Calculated properties

PET-OMAD-S (machine-learned potential) run on BaMgAgGe2 (I-4m2), (100) surface, 4.5 Å film finished: surface energy = 0.8 J/m2
GGA-PBEsol run on Fe2Ge (I4/mmm, #139) finished: elastic constant C12 = 124.2 GPa, elastic constant C13 = 141.5 GPa, elastic constant C33 = 284.1 GPa, elastic constant C44 = 68.89 GPa, largest spin moment on one atom = 2.245 μB, Poisson's ratio (Hill average) = 0.354
N12 run on ordered Sn0.6Si0.1Ge0.3 (Imm2, #44) finished: calculated band gap = 0.0 eV
LDA run on La2PbI2 (P-3m1), sheet, 2 layers finished: electron affinity = 4.6 eV
SOGGA11 run on LuSb5TeO12 (P1) finished: mean electron mass = 1.67 m_e
GGA-PBEsol run on Y2CSe (R-3m, #166) finished: density of states within about 0.4 eV of the Fermi level = 0.137 states/eV per atom, shear modulus (Hill average) = 72.29 GPa, Young's modulus (Hill average) = 176.1 GPa, elastic constant C11 = 198.2 GPa, elastic constant C12 = 56.33 GPa, elastic constant C13 = 58.21 GPa
HSE run on NbWB (Cmcm, #63) (remark: doubtful: it includes the strain energy of another functional's geometry) finished: energy of formation = -0.6 eV/atom
EAM (force field) run on Co2PdNi (I-4m2, #119) (remark: without LO-TO splitting) finished: top optical phonon = 278 cm-1
r2SCAN+SOC run on CaNiGa6 (P4/mmm, #123), In atom occupying a Ga lattice site (In(Ga)) (9-fold site), 1 of 24 replaced (remark: doubtful: it includes the strain energy of another functional's geometry) finished: substitution energy = 0.4 eV
SevenNet-0 (machine-learned potential) run on TaCo2Ni (P4/mmm, #123), neutral Ni antisite on the Ta site (Ni(Ta)), 32-atom host supercell, chemical potentials taken from the elemental phases finished: defect formation energy = 1.5 eV
LDA run on Cs3H2F(100) surface (I4/mmm, #139), 8.7 Å slab finished: surface energy = 0.3 J/m2
r²SCAN run on Cu8Si (I4/mmm), (100) surface, 15.0 Å film finished: calculated band gap = 0.0 eV
LDA run on Rh2PtIn (P4/mmm, #123), neutral Pt monovacancy (V(Pt)), calculated in a cell of 32 atoms finished: density of states within about 0.4 eV of the Fermi level = 0.999 states/eV per atom
r2SCANh run on NaCl-type SnSe finished: volume = 27 Å³/atom; vs experiment: volume = 27.27 Å³/atom (diffraction)
LDA run on Co2PtNi2, film, in (10-11) orientation,, film thickness ~9 Å, plane indexed on the ordered lattice, Pd replacing the outermost Co atoms finished: net moment = 0.9 μB/atom
N12 run on Ca2MgAu (P4/mmm, #123), neutral Ca monovacancy (V(Ca)), 32-atom host supercell, chemical potentials taken from the elemental phases (remark: doubtful: it includes the strain energy of another functional's geometry) finished: defect formation energy = 1.3 eV
HSE run on Sr4CaB3N6 (Im-3m, #229), P atom occupying a N lattice site (P(N)), 1 of 12 replaced finished: density of states within about 0.4 eV of the Fermi level = 0.210 states/eV per atom
GGA-PBEsol run on KZrTe2(11-20) surface (R3m, #160), 8.1 Å slab finished: surface energy = 0.4 J/m2
mBEEF run on NaCl-type InAs, N atom occupying an As lattice site (N(As)), 1 of 16 replaced finished: density of states within about 0.4 eV of the Fermi level = 0.419 states/eV per atom
vdW-DF2 run on Sr2YSbO6(11-20) surface (R-3, #148), 8.8 Å slab finished: electron affinity = 3.4 eV
HSE run on ScRuNiZn (F-43m, #216), La atom occupying a Sc lattice site (La(Sc)), 1 of 8 replaced finished: density of states within about 0.4 eV of the Fermi level = 0.394 states/eV per atom
r²SCAN run on TiMn2 (Fd-3m, #227), neutral Mn monovacancy (V(Mn)), calculated in a cell of 24 atoms (remark: doubtful) finished: mean outward shift of the defect site's first shell of neighbours = -0.057 Å, largest shift of a host atom = 0.083 Å
PET-OMAD-S (machine-learned potential) run on ScAg2Zn (P4mm, #99) finished: bulk modulus = 93 GPa
r²SCAN run on Rh2Pt5 (C2/m, #12) finished: energy of formation = 0.0 eV/atom